GdAgO in P4/nmm, no. 129 by SOGGA => density of states N(E) averaged over approximately E$_{F}$ ± 0.2 eV 0.140 states/eV per atom, spin polarisation near the Fermi level -16.40 %, largest atomic spin magnetic moment 6.768 Bohr magnetons
Hf$_{2}$WIn in P4/mmm, no. 123 by PET-OMat-S (machine-learned potential) (remark: without LO-TO splitting) => ω$_{max}$(Γ) 166 cm⁻¹
Mg$_{2}$Zn$_{3}$Se$_{3}$TeS in Cm, no. 8 by GGA-PBEsol => computed electronic band gap 1.11 eV
NaFeI$_{4}$ in I$\bar{4}$, no. 82 by TASK (remark: not the ground state) => magnetization M 0.83 μB per atom
BaOsAsO6 in P312 by GGA-PBEsol (remark: not the ground state; doubtful; without LO-TO splitting) => ω$_{max}$(Γ) 701 cm⁻¹
Pd$_{4}$SiGe$_{3}$ in Pmm2, no. 25 by GGA-PBEsol => average volume per atom 19.3 Å³ per atom
Rb$_{4}$Br$_{3}$I in Cmmm, no. 65 by LC-ωPBE => computed lowest direct bandgap 9.879 eV, Voigt–Reuss–Hill shear modulus 6.23 GPa, Hill Young's modulus E$_{H}$ 15.93 GPa, polycrystalline Poisson's ratio ν (Hill average) 0.277, polycrystalline longitudinal sound velocity 2.465 km/s, polycrystalline shear wave velocity 1.369 km/s
scheelite-type calcium molybdenum oxide, [110] axis strained uniaxially by +3% by HSE (remark: without LO-TO splitting) => ω$_{max}$(Γ) 924 cm⁻¹; vs expt.: unstrained CaMoO4 (I41/a): highest zone-centre phonon = 879 cm⁻¹ (spontaneous Raman)
W$_{2}$Mo$_{2}$GeSi$_{7}$ in P4mm, no. 99 by MACE-MPA-0 (machine-learned potential) => Voigt–Reuss–Hill shear modulus 180.4 GPa, Hill Young's modulus E$_{H}$ 439.3 GPa, C$_{11}$ 490.9 GPa, C$_{12}$ 179.2 GPa, C$_{13}$ 119.4 GPa, C$_{33}$ 516.4 GPa
TaRh$_{2}$ in Cmcm, no. 63, (010)-plane biaxial strain: -3.6% by optB88-vdW => average volume per atom 14.9 Å³ per atom
Ta$_{8}$Al in I4/mmm, no. 139 by MS0 => density of states N(E) averaged over approximately E$_{F}$ ± 0.2 eV 1.025 states/eV per atom
MgGaAlO$_{4}$ in R3m, no. 160, lattice fixed to that of MgInAlO$_{4}$ by GW (G0W0@r2SCAN) => computed lowest direct bandgap 4.395 eV
TaNi2Sn in Fm-3m by PET-OMat-S (machine-learned potential) => bulk modulus K 175 GPa
GeHf$_{3}$C$_{3}$Sn in Pmm2, no. 25 by rVV10 (remark: without LO-TO splitting) => ω$_{max}$(Γ) 652 cm⁻¹
HfTeH2 in I4mm by HSE => computed lowest direct bandgap 2.668 eV
Hg$_{5}$BeSe$_{2}$Te$_{4}$ in P3m1, no. 156 by MACE-MPA-0 (machine-learned potential) (remark: without LO-TO splitting) => ω$_{max}$(Γ) 438 cm⁻¹
TaIrCo in P63/mmc by GGA-PBEsol (remark: without LO-TO splitting) => ω$_{max}$(Γ) 246 cm⁻¹
PdSn$_{2}$ in Fm$\bar{3}$m, no. 225 by HSE => heat of formation -0.45 eV per atom; vs expt.: PdSn2 (I41/acd): formation enthalpy = -150 kJ/mol (at 300 K, by direct drop calorimetry)
Ti$_{3}$Se$_{2}$S$_{4}$ in C2/m, no. 12 by rVV10 => density of states N(E) averaged over approximately E$_{F}$ ± 0.2 eV 0.212 states/eV per atom
BeInAlSe$_{2}$S$_{2}$ in C2, no. 5 by mBEEF (remark: doubtful) => hole conductivity effective mass (directional harmonic mean) 0.718 m0
YPt3P in P4mm by WC => average volume per atom 17.2 Å³ per atom
HfZrLi$_{2}$ in P4mm, no. 99 by TASK => computed electronic band gap 0.00 eV
RaMgPH in P3m1, no. 156 by PET-MAD-S 1.6+D3(BJ) (machine-learned potential) => lowest ω$_{opt}$(Γ) (< 0 if imaginary) 107.7 cm⁻¹
Na3H2F in Immm by PET-MAD-S 1.6 (machine-learned potential) => heat of formation -1.17 eV per atom